DFT results

Formula & Space group & Case & measured & Method & Remark & Enthalpy of formation [eV atom⁻¹] \\
\hline
Ni3GeS2 & P63/mmc & - & - & BEEF-vdW & - & -0.18 \\
HfRuSi & P-62m & - & - & DFT-PBEsol & - & -0.96 \\
Ti5Ir & P4/mmm & - & - & optB88-vdW & doubtful: it includes the strain energy of another functional's geometry & -0.32 \\
Mg3CdAg2 & P4/mmm & - & - & DFT-HSE06 & doubtful: it includes the strain energy of another functional's geometry & -0.19 \\
TaSn$_{2}$S$_{3}$Te$_{2}$Se & Cm & - & - & DFT-HSE06 & doubtful: it includes the strain energy of another functional's geometry & -0.43 \\
NiTa$_{2}$H$_{12}$ & P-1 & - & - & DFT-r2SCAN & doubtful: it includes the strain energy of another functional's geometry & 0.14 \\
VMoPt$_{14}$ & Imm2 & - & - & SevenNet-0 (machine-learned potential) & - & -0.19 \\
Au2AgSb & P4/mmm & - & - & DFT-HSE06 & - & 0.03 \\
PtPdSi & Pnma & - & - & LAK & doubtful: it includes the strain energy of another functional's geometry & -0.69 \\
MgZn$_{4}$S$_{3}$Se$_{2}$ & Imm2 & - & - & vdW-DF2 & doubtful: it includes the strain energy of another functional's geometry & -0.99 \\
orthorhombic CaZrO$_{3}$ & Pnma & - & formation enthalpy -1776 kJ/mol (powder, 298.15 K, hydrofluoric acid solution calorimetry) & SOGGA & - & -3.35 \\
ZrMo$_{3}$Se$_{2}$Te$_{6}$ & P3m1 & - & - & DFT-HSE06 & doubtful: it includes the strain energy of another functional's geometry & -0.55 \\
Au$_{2}$CuIn & I4/mmm & - & - & DFT-PBEsol & - & -0.10 \\
TaNi6Ga & P4/mmm & - & - & DFT-PBEsol & - & -0.40 \\
ZnNi$_{5}$ & P6/mmm & - & - & MS-B86bl & doubtful: it includes the strain energy of another functional's geometry & 0.19 \\
CsScS$_{2}$ & P6$_{3}$/mmc & - & - & DFT-r2SCAN & - & -2.00 \\
Mn$_{2}$Fe$_{3}$Zn$_{3}$ & Pmmm & - & - & MACE-MPA-0 (machine-learned potential) & - & 0.05 \\
SrPtGe2 & R-3m & - & - & r2SCAN+rVV10 & - & -0.76 \\
V$_{2}$W$_{2}$Mo$_{3}$ & C2/m & - & - & PET-OMAD-S (machine-learned potential) & - & -0.09 \\
Au2InBi & P4/mmm & - & - & DFT-r2SCAN & - & -0.08 \\
MgZnO$_{2}$ & P3m1 & - & - & DFT-r2SCAN & - & -2.30 \\
InGa$_{6}$Sb$_{7}$ & R3m & - & - & DFT-r2SCAN & - & -0.22 \\
TiNbSb & I4mm & - & - & PET-OMat-S (machine-learned potential) & - & -0.30 \\
Mn$_{2}$RuGa & P4/mmm & - & - & MS2 & not the ground state & -0.15 \\
cubic BaZrO$_{3}$ & Pm-3m & started as P4/mbm & formation enthalpy -1780 kJ/mol, or -3.689 eV/atom (298 K, Barin's thermochemical tables) & rSCAN & doubtful: it includes the strain energy of another functional's geometry & -3.60 \\
Pt3Rh3Al2 & Pmmm & - & - & DFT-PBEsol & - & -0.59 \\
NaO$_{2}$Br & C2/c & - & - & MACE-MPA-0 (machine-learned potential) & - & -0.79 \\
CrHfF$_{6}$ & I4/mmm & spins ferromagnetic & - & SCAN+rVV10 & doubtful: it includes the strain energy of another functional's geometry & -3.55 \\
Ga$_{5}$SeS$_{4}$ & Immm & - & - & DFT-HSE06 & - & -0.38 \\
Zn$_{8}$SeTe$_{7}$ & Pmm2 & - & - & r2SCAN+D4+SOC & - & -0.57 \\
Hf$_{2}$V$_{3}$Os & R-3m & - & - & SCAN & - & -0.44 \\
Ru$_{6}$CoAl & Pm-3 & - & - & MACE-MPA-0 (machine-learned potential) & - & 0.22 \\